Simulation summary

Compound	Symmetry	System	Theory	Result	expt.
SrHgAs2O7	P-1	gallium substitutional on mercury (Ga_Hg), substitution level 1/4	r²SCAN	calculated widest DOS gap near the Fermi level EF 2.138 eV; calculated electronic gap between occupied and empty levels 0.000 eV	-
PdTa2Te6	C2/m	sheet, 1 layer	rVV10	density of states within about 0.2 eV of the Fermi energy 0.273 states/eV per atom	-
BeGeSb2	I-42d	(110)-oriented surface, 4.1 Å thick layer	GGA-PBEsol	calculated E_gap 0.4 eV	-
SiP	R-3m	ultrathin sheet, 1-layer-thick film	HISS	calculated min. direct gap 3.553 eV	bulk SiP (Cmc21): band gap 1.71 eV
Pd2AgSe4	Fd-3m	neutral silver antisite on the palladium site (Ag_Pd), 56-site supercell	r²SCAN	density of states within about 0.4 eV of the Fermi energy 0.487 states/eV per atom	-
Ba6Ge2O	P21/c	Cl substituting for O, 1 in 4	r²SCAN	calculated electronic gap between occupied and empty levels 0.107 eV	-
spinel Mg2SiO4	-	strontium substitutional on magnesium (Sr_Mg), substitution level 1/8	HSE	lattice constant a 8.231 Å; average bond length at the dopant site (6 nearest neighbors) 2.300 Å; per-atom volume change ΔV/V0 6.499 %	-
VO2	Cmcm	(010)-oriented surface, 10.4 Å thick layer	GGA-PBEsol	magnetic moment 0.3 μB per atom	-